First-principles data

| formula | symmetry | case | experiment | method | remark | result |
|---|---|---|---|---|---|---|
| As1 I1 La1 Na1 | P4/mmm | - | - | PBE | - | elastic stiffness coefficient c33 62.57 GPa; elastic stiffness coefficient c44 12.70 GPa; Poisson's ratio (Voigt–Reuss–Hill average) 0.259; aggregate compressional wave velocity VP 3.769 km s⁻¹; transverse elastic wave velocity in the polycrystal 2.151 km s⁻¹; Debye temperature ΘD from the average sound velocity 225.0 K |
| rock-salt AlAs | - | - | AlAs (F-43m): volume 22.67 Å³/atom (diffraction) | LAK | - | cell volume per atom 18 A^3/atom |
| Cd1 Cu2 O4 Zn1 | Pm | - | - | r²SCAN | - | avg. NN distance at the Cu site (4 neighbors) 1.979 Å |
| MgTeO | R3 | - | - | RPBE | - | electron effective mass m* 0.51 m0 |
| Mo1 Te8 W3 | Pm | at 8 GPa | - | PBE+D3(BJ) | - | distance from tungsten to the furthest atom in its first coordination sphere 2.819 Å; change in cell volume -10.21 % |
| Au1 Ni5 Sn2 | Amm2 | -4.5% uniaxial strain along [010] | - | PBEsol | - | cell volume per atom 13 A^3/atom |
| wurtzite GaN | - | +3% biaxial strain in the (11-20) plane | - | LDA | - | lowest optical-branch frequency at the BZ center (negative for an imaginary mode) 137.5 cm^-1 |
| Pb1 Ru4 Si3 | R3 | - | - | MACE-MPA-0 (machine-learned potential) | - | cell volume per atom 15 A^3/atom |
| cubic BaTiO3 | Pm-3m | +1.5% uniaxial strain along [001] | unstrained BaTiO3 (Pm-3m): volume 12.86 Å³/atom (diffraction) | rigid-ion Morse (force field) | - | cell volume per atom 13 A^3/atom |
| Ge3 N8 Si3 | Imm2 | +2.25% shear strain between [001] and [010] | - | HSE06@PBE | - | calculated bandgap 3.2 eV |
| In1 S1 | P6̄m2 | - | - | PBE+D3(BJ) | - | lowest optical-branch frequency at the BZ center (negative for an imaginary mode) 22.48 cm^-1 |
| Sn2GePb | R3m | - | - | PET-MAD-S 1.6 (machine-learned potential) | - | bulk elastic modulus 42 GPa |
| Ge2 O5 Zn1 | Cmcm | - | - | PBEsol | - | electron effective mass m* 0.24 m0 |
| SnSSe | R3m | -0.8% uniaxial strain along [1-100] | - | PBEsol | - | cell volume per atom 25 A^3/atom |
| NaLi2H3 | P-3m1 | -1% uniaxial strain along [11-20] | - | PBE | - | strain energy 0.204 meV/atom; σ (uniaxial, tension positive) -0.665 GPa |
| Pb2HfTiO6 | R3m | - | - | MACE-MPA-0 (machine-learned potential) | - | cell volume per atom 14 A^3/atom |
| B3 AlP | - | - | - | PBE+D3(BJ) | - | cell volume per atom 20 A^3/atom |
| O4 Si1 Sn1 | Cmmm | +0.5% biaxial strain in the (001) plane | - | PBEsol | - | static k value 13 |
| Hg2 Mg3 Te6 Zn1 | P3m1 | - | - | PBE | - | unit-cell parameter a 4.596 Å; lattice parameter c 22.59 Å; density 5.243 g/cm3; ⟨dNN⟩ 2.799 Å |
| Al3 Co1 Ir1 Ni1 | P3m1 | - | - | r²SCAN | - | total magnetic moment per atom 0.2 μ_B/atom |
| Fe | Fm3̄m | - | Fe (Im-3m): longitudinal speed of sound 5.95 km/s (polycrystal, 295 K), transverse speed of sound 3224 m/s (293 K); Fe (phase not stated): Debye temperature 470 K (mostly from low-temperature calorimetry); Fe (α, Im-3m): Poisson's ratio 0.29 (298 K) | PBEsol | doubtful | elastic stiffness coefficient c44 269.8 GPa; Poisson's ratio (Voigt–Reuss–Hill average) 0.250; aggregate compressional wave velocity VP 7.813 km s⁻¹; transverse elastic wave velocity in the polycrystal 4.510 km s⁻¹; Debye temperature ΘD from the average sound velocity 695.3 K |
| Bi1 La4 Sb1 | Fmm2 | - | - | PBE | - | density of electronic states g(E) within roughly 0.4 eV on either side of the Fermi level 1.199 states/eV per atom |
| As2O5 | Fdd2 | on the lattice of P2O5 | - | HSE06@PBE | - | calculated lowest direct band-gap energy E_dir 3.878 eV |
| Mo1 Re1 Te8 W2 | Pm | +0.8% biaxial strain in the (001) plane | - | PBE+D3(BJ) | - | unit-cell parameter a 6.332 Å; lattice constant b 3.478 Å; lattice parameter c 13.49 Å; density 9.370 g/cm3; ⟨dNN⟩ 2.721 Å; distance from tungsten to the closest atom in its first coordination shell 2.675 Å |
| SnPb3O4 | I4mm | +2.4% biaxial strain in the (001) plane | - | GW (G0W0 from PBE) | - | calculated lowest direct band-gap energy E_dir 1.950 eV |
| S1 Se1 Zn2 | P4̄m2 | +0.75% biaxial strain in the (001) plane | - | r²SCAN | - | strain energy 0.513 meV/atom; average in-plane stress (tensile positive) 0.591 GPa |
| NbNi3 | Pmmn | - | formation enthalpy -130 kJ/mol (give or take 0.049, by calorimetry) | LDA | doubtful: it includes the strain energy of another functional's geometry | E_f -0.4 eV atom⁻¹ |
| Sn | Fd-3m | at 8 GPa | Sn (Fd-3m) at ambient pressure: C11 69 GPa (inelastic neutron scattering), C12 29.3 GPa (inelastic neutron scattering), C44 32 GPa (inelastic neutron scattering data); Sn (I41/amd) at ambient pressure: Young's modulus 50 GPa; Sn (β (tetragonal), I41/amd) at ambient pressure: shear modulus 20.6 GPa | PBE+D3(BJ) | - | shear modulus (VRH average) 21.90 GPa; E_VRH 59.94 GPa; elastic stiffness coefficient c11 95.06 GPa; elastic stiffness coefficient c12 66.36 GPa; elastic stiffness coefficient c44 29.08 GPa |
| Hf3 N4 Zr1 | Cmmm | - | - | PBE | - | cell volume per atom 12 A^3/atom |
| M'-type YTaO₄ | - | +1% uniaxial strain along [010], other dimensions held | - | PBE | - | ⟨dNN⟩ 1.992 Å; distance from oxygen to the closest atom in its first coordination shell 1.888 Å; distance from oxygen to the furthest atom in its first coordination sphere 2.005 Å |
| Mn2 Mo1 O7 Sn1 | Cm | +2% biaxial strain in the (001) plane | - | MACE-MPA-0 (machine-learned potential) | doubtful: it relaxed to a cell whose proportions differ from the given one's by over 8% | cell volume per atom 15 A^3/atom |
| Pb2SSe | P4/mmm | - | - | PBE | - | E_f -0.5 eV atom⁻¹ |